When Ta2Pd2GaAl in P-4m2 is calculated with HSE06 (remark: without LO-TO splitting), the highest-frequency Γ mode without LO–TO splitting is 311 cm⁻¹.

When AlTaO4 in C2/m, no. 12 is calculated with r2SCAN (remark: without LO-TO splitting), the highest-frequency Γ mode without LO–TO splitting is 954 cm⁻¹.

When KGeIO6 in P312 is calculated with r2SCAN (remark: without LO-TO splitting), the highest-frequency Γ mode without LO–TO splitting is 716 cm⁻¹.

We ran HSE06 on CsBrF2 in P4/mmm, no. 123 (remark: without LO-TO splitting) and found that its highest-frequency Γ mode without LO–TO splitting is 487 cm⁻¹.

When WO3 in R3c, no. 161 is calculated with r²SCAN+U (remark: without LO-TO splitting), the highest-frequency Γ mode without LO–TO splitting is 1073 cm⁻¹.

We ran r²SCAN+rVV10 on NaBeF3 in C2/c, no. 15 (remark: without LO-TO splitting) and found that its highest-frequency Γ mode without LO–TO splitting is 979 cm⁻¹.

When TlInSe2 in Fd-3m, no. 227 is calculated with r²SCAN+rVV10 (remark: without LO-TO splitting), the highest-frequency Γ mode without LO–TO splitting is 169 cm⁻¹.

We ran r²SCAN+rVV10 on Ga2TeS2 in I41md (remark: without LO-TO splitting) and found that its highest-frequency Γ mode without LO–TO splitting is 392 cm⁻¹.

We ran r²SCAN+rVV10 on NbOI2 in C2, no. 5 (remark: without LO-TO splitting) and found that its highest-frequency Γ mode without LO–TO splitting is 462 cm⁻¹. When it is measured, the highest zone-centre phonon is 612 cm⁻¹ (Raman).

When TlPt2Se3 in P-3m1, no. 164 is calculated with r²SCAN+rVV10 (remark: without LO-TO splitting), the highest-frequency Γ mode without LO–TO splitting is 224 cm⁻¹.

We ran r2SCAN on AuScO2 in R-3m, no. 166 (remark: without LO-TO splitting) and found that its highest-frequency Γ mode without LO–TO splitting is 667 cm⁻¹.

We ran r2SCAN on Ag3Co(CN)6 in P-31m, no. 162 (remark: without LO-TO splitting) and found that its highest-frequency Γ mode without LO–TO splitting is 2266 cm⁻¹. Measurements on it find a highest zone-centre phonon of 2205 cm⁻¹ (80 K, Raman spectroscopy).

When Ba3CdNb2O9 in P-3m1 is calculated with r2SCAN (remark: without LO-TO splitting), the highest-frequency Γ mode without LO–TO splitting is 817 cm⁻¹.

When Be(BF4)F in Cc is calculated with r²SCAN+rVV10 (remark: without LO-TO splitting), the highest-frequency Γ mode without LO–TO splitting is 1331 cm⁻¹.

We ran r²SCAN+rVV10 on NaAlS2 in I-42d, no. 122 (remark: without LO-TO splitting) and found that its highest-frequency Γ mode without LO–TO splitting is 458 cm⁻¹.

When TlCuZrSe3 in Cmcm is calculated with r²SCAN+rVV10 (remark: without LO-TO splitting), the highest-frequency Γ mode without LO–TO splitting is 229 cm⁻¹.